{"formula": "orthorhombic Sn6AlGaN2", "sg": "Amm2", "xc": "LDA", "remark": "doubtful", "density of states within about 0.2 eV of the Fermi level [states/eV per atom]": 0.383}
{"formula": "LaAu4Al3", "sg": "P4/mmm", "xc": "HISS", "density of states within about 0.2 eV of the Fermi level [states/eV per atom]": 0.458}
{"formula": "MoCu", "sg": "R-3m", "xc": "LDA", "density of states within about 0.2 eV of the Fermi level [states/eV per atom]": 0.735, "mean Fermi velocity [10⁵ m/s]": 5.808}
{"formula": "tetragonal Ti4Ni5Ga", "sg": "P4/mmm", "xc": "PBEsol", "density of states within about 0.2 eV of the Fermi level [states/eV per atom]": 1.214}
{"formula": "rhombohedral AgIn4", "sg": "R-3m", "xc": "r2SCAN", "density of states within about 0.2 eV of the Fermi level [states/eV per atom]": 0.433}
{"formula": "RuPt2Ni2Ga5", "sg": "P4mm", "case": "at 2 GPa", "xc": "HSE06", "density of states within about 0.2 eV of the Fermi level [states/eV per atom]": 0.247}
{"formula": "Ba4In", "sg": "I4/m", "xc": "r²SCAN+SOC", "density of states within about 0.2 eV of the Fermi level [states/eV per atom]": 0.942}
{"formula": "cubic Hf2Zr6ON", "sg": "Fm-3m", "case": "uniaxial strain ε = -1% along [110]", "xc": "PBEsol", "density of states within about 0.2 eV of the Fermi level [states/eV per atom]": 0.762, "energy relative to the unstrained cell [meV/atom]": 1.225, "uniaxial stress, positive in tension [GPa]": -2.073}
{"formula": "ZrTiZnGa", "sg": "I-4m2", "case": "-3.6% biaxial strain in the (001) plane, other dimensions held", "xc": "v2-sregTM", "density of states within about 0.2 eV of the Fermi level [states/eV per atom]": 0.735, "mean Fermi velocity [10⁵ m/s]": 3.520}
{"formula": "D0a TaNi3", "case": "uniaxial strain ε = -1% along [100]", "xc": "r2SCAN", "density of states within about 0.2 eV of the Fermi level [states/eV per atom]": 0.589, "energy relative to the unstrained cell [meV/atom]": 1.246, "uniaxial stress, positive in tension [GPa]": -3.173}
{"formula": "LaMo2Si2C", "sg": "P4/mmm", "xc": "vdW-DF-cx", "density of states within about 0.2 eV of the Fermi level [states/eV per atom]": 0.502}
{"formula": "rhombohedral MnIr2Al4", "sg": "R-3m", "xc": "HSE06", "density of states within about 0.2 eV of the Fermi level [states/eV per atom]": 0.230, "spin polarisation near the Fermi level [%]": -29.88, "shear modulus (Hill average) [GPa]": 82.01, "Young's modulus (Hill average) [GPa]": 210.7, "elastic constant C11 [GPa]": 301.9, "elastic constant C12 [GPa]": 124.9}
{"formula": "orthorhombic HfSc2PdCu2Zn3", "sg": "Amm2", "case": "-0.75% (001) biaxial strain", "xc": "r2SCAN", "density of states within about 0.2 eV of the Fermi level [states/eV per atom]": 0.683, "energy relative to the unstrained cell [meV/atom]": 0.650, "mean in-plane stress, positive in tension [GPa]": -1.018}
{"formula": "Ti2Cu3", "sg": "I4/mmm", "xc": "r2SCAN", "density of states within about 0.2 eV of the Fermi level [states/eV per atom]": 0.537, "spin polarisation near the Fermi level [%]": -18.56, "largest spin moment on one atom [μB]": 0.518}
{"formula": "rhombohedral VCo2Si3", "sg": "R3m", "xc": "PBEsol", "density of states within about 0.2 eV of the Fermi level [states/eV per atom]": 0.461}
{"formula": "Zr3NbTi2Ge4", "sg": "Amm2", "case": "-0.8% biaxial strain in the (100) plane", "xc": "r2SCAN", "density of states within about 0.2 eV of the Fermi level [states/eV per atom]": 0.754, "energy relative to the unstrained cell [meV/atom]": 1.895, "mean in-plane stress, positive in tension [GPa]": -2.023}
{"formula": "hexagonal Nb4Ni3", "sg": "P6/mmm", "xc": "SOGGA", "density of states within about 0.2 eV of the Fermi level [states/eV per atom]": 1.021}
{"formula": "tetragonal Sc5Sb4Te", "sg": "I4/m", "xc": "LDA", "density of states within about 0.2 eV of the Fermi level [states/eV per atom]": 0.298}
{"formula": "HfAgCuAl", "sg": "F-43m", "xc": "MS1", "density of states within about 0.2 eV of the Fermi level [states/eV per atom]": 0.310, "mean Fermi velocity [10⁵ m/s]": 7.661}
{"formula": "monoclinic Mg3Pt2Al4", "sg": "C2/m", "case": "cell parameters taken from Mg3Pt2Ga4", "xc": "BEEF-vdW", "density of states within about 0.2 eV of the Fermi level [states/eV per atom]": 0.305}
{"formula": "hexagonal Hf3IrPdIn3", "sg": "P-6", "case": "+1% (11-20) biaxial strain", "xc": "PBEsol", "density of states within about 0.2 eV of the Fermi level [states/eV per atom]": 0.394, "mean in-plane stress, positive in tension [GPa]": 1.920}
{"formula": "tetragonal FePd2Al3", "sg": "P4/mmm", "xc": "optB88-vdW", "density of states within about 0.2 eV of the Fermi level [states/eV per atom]": 0.459}
{"formula": "L12 Mn3Ge", "sg": "Pm-3m", "case": "+0.8% (111) biaxial strain", "xc": "GAM", "density of states within about 0.2 eV of the Fermi level [states/eV per atom]": 1.173, "mean Fermi velocity [10⁵ m/s]": 2.799, "spin polarisation near the Fermi level [%]": -60.08, "largest spin moment on one atom [μB]": 3.664, "energy relative to the unstrained cell [meV/atom]": 0.223, "mean in-plane stress, positive in tension [GPa]": 1.234, "lab value": "unstrained Mn3Ge (Pm-3m): ordered moment 0.87 μB (powder, for Mn, saturation magnetisation per Mn)"}
{"formula": "tetragonal SrAu2Zn2", "sg": "P4/nmm", "xc": "PBEsol", "remark": "doubtful", "density of states within about 0.2 eV of the Fermi level [states/eV per atom]": 0.451}
{"formula": "cubic LaFeO3", "sg": "Pm-3m", "xc": "r2SCAN", "density of states within about 0.2 eV of the Fermi level [states/eV per atom]": 0.299, "spin polarisation near the Fermi level [%]": -34.38, "largest spin moment on one atom [μB]": 3.720, "lab value": "LaFeO3 (Pnma): ordered moment 4.65 μB (for Fe, 43 K, neutron powder diffraction)"}
{"formula": "hexagonal Ru2Ge", "sg": "P63/mmc", "xc": "PBEsol", "density of states within about 0.2 eV of the Fermi level [states/eV per atom]": 1.349, "spin polarisation near the Fermi level [%]": -33.82, "largest spin moment on one atom [μB]": 0.619}
{"formula": "tetragonal Ag5CoAl4", "sg": "P4/mmm", "xc": "optB88-vdW+SOC", "density of states within about 0.2 eV of the Fermi level [states/eV per atom]": 0.507, "largest spin moment on one atom [μB]": 1.273, "largest orbital moment on one atom, in size [μB]": 0.135}
{"formula": "L10 TiIr", "xc": "PBEsol", "density of states within about 0.2 eV of the Fermi level [states/eV per atom]": 0.983, "mean Fermi velocity [10⁵ m/s]": 4.288}
{"formula": "cubic Mn6FeInO2", "sg": "Fm-3m", "case": "-3.6% (001) biaxial strain", "xc": "PBEsol", "density of states within about 0.2 eV of the Fermi level [states/eV per atom]": 0.789, "spin polarisation near the Fermi level [%]": -3.64, "largest spin moment on one atom [μB]": 2.935, "energy relative to the unstrained cell [meV/atom]": 19.45, "mean in-plane stress, positive in tension [GPa]": -7.877}
{"formula": "tetragonal LaMnGe", "sg": "P4/nmm", "case": "uniaxial strain ε = -1% along [001]", "xc": "HSE06", "density of states within about 0.2 eV of the Fermi level [states/eV per atom]": 0.358, "spin polarisation near the Fermi level [%]": -45.15, "largest spin moment on one atom [μB]": 3.968, "lab value": "unstrained LaMnGe (P4/nmm): ordered moment 3.58 μB (for Mn, 2 K, neutron powder diffraction)"}
{"formula": "tetragonal SrPtGa2Si", "sg": "I4mm", "case": "at 7.5 GPa", "xc": "r2SCAN", "density of states within about 0.2 eV of the Fermi level [states/eV per atom]": 0.355}
{"formula": "cubic PtCuGaMg", "sg": "F-43m", "xc": "r2SCAN", "density of states within about 0.2 eV of the Fermi level [states/eV per atom]": 0.284, "mean Fermi velocity [10⁵ m/s]": 11.21}